First-principles data

With GGA-PBEsol, we obtain for the (100) surface of TaNbN2 (Imm2) (5.8 Å film) a surface energy of 3.52 J/m2.
Calculations on a neutral interstitial boron atom (B_i) in Zr3Hf4N8 (C2/m, #12) (30-atom simulation cell, with respect to the elemental phases) with PET-MAD-S 1.6 (machine-learned potential) yield a formation energy of 2.09 eV.
Calculations on the (100) facet of Bi2NiTi4 (I4/mcm, #140) (thickness t = 10.5 Å) with PET-OMat-S (machine-learned potential) yield a surface energy of 1.21 J/m2.
Calculations on the (100) facet of Sc2Te (C2/m, #12) (thickness t = 15.0 Å) with PET-MAD-S 1.6 (machine-learned potential) yield a surface energy of 0.59 J/m2.
With r2SCAN+rVV10, we obtain for manganese at the nickel position (Mn_Ni) (next to 3 Ni, 6 Ru and 5 Si) in NiRuSi (P3m1, #156) (1-in-12 replacement) (remark: doubtful: it includes the strain energy of another functional's geometry) a substitution energy of 0.06 eV.
Calculations on the (100) facet of ZrFe2Si2 (I4/mmm, #139) (thickness t = 7.6 Å) with GGA-PBEsol yield a density of states within about 0.2 eV of the Fermi level of 0.871 states/eV per atom, a spin polarisation near the Fermi level of -34.07 % and a largest spin moment on one atom of 1.440 μB.
With r2SCAN+rVV10, we obtain for a neutral Ru vacancy (site 7 of 7) in MoRu7Co2 (Cm) (30-atom cell) a density of states within about 0.4 eV of the Fermi level of 1.030 states/eV per atom.
Calculations on the (11-20) surface of Hg3ZnSe2Te2 (R3m) (11.0 Å film) with HISS yield a calculated smallest direct gap of 1.438 eV.
Calculations on Zn substituting for Pt (site 1 of 2) in CrPt4 (C2/m) (1 in 24) with GGA-PBEsol yield a lattice constant a of 8.644 Å, a lattice constant b of 3.856 Å, a lattice constant c of 6.101 Å, a mean distance from the doped site to its 12 nearest neighbours of 2.721 Å and a change in volume per atom of -0.326 %.
With HISS, we obtain for a two-dimensional crystal of SnTeS4 (Pmn21, #31) (2-layer-thick film) a calculated smallest direct gap of 1.755 eV and a hole mass (harmonic mean over directions) of 0.506 m_e.
Calculations on a sheet of HgTlF6 (P-1) (1 layer) with rev-vdW-DF2 yield a formation energy of -1.39 eV/atom.
With N12-SX, we obtain for a two-dimensional crystal of CoTeBr (C2/m, #12) (2-layer-thick film) a calculated band gap of 1.72 eV.
Calculations on Ca3PCl3 (Pm-3m, #221) with vdW-DF2 yield a volume of 27.5 Å³/atom. In the lab, Ca3PCl3 (Pm-3m) shows a volume of 26.22 Å³/atom (diffraction).
Calculations on HgBe2CdTe4 (I-4, #82) with SevenNet-l3i5 (machine-learned potential) yield a volume of 29.2 Å³/atom.
With GGA-PBEsol, we obtain for the (110) facet of InCuAgSc (F-43m, #216) (thickness t = 13.8 Å) a work function of 4.14 eV.
Calculations on ordered Hf2Sn0.5Ge0.5 (P4/mcc, #124) with HSE yield a density of states within about 0.4 eV of the Fermi level of 0.306 states/eV per atom.